{"formula": "KRh4Ga2Bi2", "sg": "#123", "xc": "r2SCAN", "B_0 [GPa]": 51}
{"formula": "CuMgWMoO8", "sg": "#2", "xc": "r2SCAN", "modulus of rigidity [GPa]": 59, "elastic modulus (E) [GPa]": 154}
{"formula": "Ni4Ga3Ge4", "sg": "#166", "xc": "r2SCAN", "V/N [Å^3/atom]": 14}
{"formula": "TlCu2PSe3", "sg": "#198", "xc": "r2SCAN+rVV10", "modulus of rigidity [GPa]": 4, "elastic modulus (E) [GPa]": 12}
{"formula": "Zr2Ge3", "sg": "#59", "xc": "r2SCAN", "volumetric mass density [g/cm³]": 7.17, "signed distance to the hull of all other phases (positive above) [meV/atom]": 32, "cohesive energy [eV per atom]": 5.30, "N(E_F) [per eV per atom]": 0.31}
{"formula": "RbCuTe", "sg": "P63/mmc", "xc": "r2SCAN", "modulus of rigidity [GPa]": 20, "elastic modulus (E) [GPa]": 50}
{"formula": "Zr4GeN2", "sg": "#63", "xc": "r2SCAN", "calculated E_gap [eV]": 0.0}
{"formula": "Pd5PtTe4", "sg": "C2", "xc": "PBEsol", "modulus of rigidity [GPa]": 36, "elastic modulus (E) [GPa]": 96}
{"formula": "K2InCr2HfSe8", "sg": "#5", "xc": "r2SCAN", "remark": "the magnetic order is undecided", "maximum atomic magnetic moment μ_max [Bohr magnetons]": 2.88, "spontaneous magnetization [T]": 0.16, "magnitude of the spin polarization at the Fermi level [%]": 43, "energetic preference for ferromagnetism over the lowest-lying alternative ordering [meV per magnetic atom]": 0.0}
{"formula": "rhombohedral tungsten disulfide", "xc": "vdW-DF-cx", "net magnetization [μB/atom]": 0.0}
{"formula": "PdGaF7", "sg": "#63", "xc": "r2SCAN+rVV10", "ΔE_f [eV per atom]": -2.0}
{"formula": "Ba4Be3SiO6N2", "sg": "C2/m", "xc": "r2SCAN+rVV10", "modulus of rigidity [GPa]": 39, "elastic modulus (E) [GPa]": 104}
{"formula": "LiGdHg10Se4S8", "sg": "#7", "xc": "r2SCAN+rVV10", "B_0 [GPa]": 51}
{"formula": "PbLu4Se3", "sg": "#139", "xc": "r2SCAN+rVV10", "net magnetization [μB/atom]": 0.0}
{"formula": "Ga4SnSb2Te", "sg": "#121", "case": "carriers: electrons", "xc": "HSE06", "HSE06 minimum same-k energy spacing from the lowest conduction band to the next near the conduction band minimum (up to 5 eV) [eV]": 0.12}
{"formula": "Li2Mg12InGaS16", "sg": "#123", "xc": "r2SCAN", "net magnetization [μB/atom]": 0.0}
{"formula": "Li2MoTe2", "sg": "#167", "xc": "r2SCAN+rVV10", "ΔE_f [eV per atom]": -0.7}
{"formula": "Ge3I4Br2", "sg": "#43", "xc": "HSE06", "calculated E_gap [eV]": 2.7}
{"formula": "ZrRhAl2", "sg": "#63", "xc": "r2SCAN", "net magnetization [μB/atom]": 0.0}
{"formula": "ScFeSi", "sg": "#62", "case": "(1 0 2)-oriented surface", "xc": "r2SCAN", "work function φ [eV]": 3.6}
{"formula": "Re3B4", "sg": "#194", "case": "(10-10)-oriented surface", "xc": "PBEsol", "work function φ [eV]": 5.0}
{"formula": "zinc oxide (ZnO)", "sg": "#59", "xc": "r2SCAN", "net magnetization [μB/atom]": 0.0, "experiment": "ZnO (P63mc): saturation moment per atom = 0.0045 μB (298 K, defect-induced, 480 nm sputtered oxygen-tuned film; thicker films diamagnetic, SQUID magnetometry)"}
{"formula": "iridium ditelluride (IrTe2)", "sg": "#164", "xc": "r2SCAN+rVV10", "V/N [Å^3/atom]": 24, "experiment": "IrTe2 (C2): volume = 23.77 Å³/atom (100 K, diffraction)"}
{"formula": "TaW", "sg": "Cmmm", "xc": "r2SCAN+rVV10", "volumetric mass density [g/cm³]": 18.20, "signed distance to the hull of all other phases (positive above) [meV/atom]": 45, "cohesive energy [eV per atom]": 8.43, "N(E_F) [per eV per atom]": 0.75}
{"formula": "LiNb6N3S6", "sg": "P-31m", "xc": "r2SCAN", "net magnetization [μB/atom]": 0.0}
{"formula": "Y2OsRh", "sg": "#225", "case": "(3 1 1)-oriented surface", "xc": "r2SCAN", "surface formation energy [J/m²]": 1.9}
{"formula": "Nb6O", "sg": "#2", "case": "(-1 1 2)-oriented surface", "xc": "r2SCAN", "work function φ [eV]": 4.2}
{"formula": "LiAl5Te8", "sg": "#111", "xc": "derived from HSE06, and from the study of doping limits (r2SCAN, against HSE06's band edges)", "separation of the n-type and p-type Fermi-level pinning energies [eV]": 1.04}
{"formula": "Ba3H2Si2O6", "sg": "#166", "xc": "HSE06", "calculated minimum direct band gap [eV]": 5.92}
{"formula": "aluminum monotelluride (AlTe)", "sg": "#12", "xc": "r2SCAN+rVV10", "V/N [Å^3/atom]": 34}
{"formula": "CoOsSiP7", "sg": "#7", "xc": "r2SCAN", "ΔE_f [eV per atom]": -0.4}
{"formula": "NaSc7Ta4WC9F6", "sg": "Cm", "xc": "r2SCAN", "B_0 [GPa]": 94}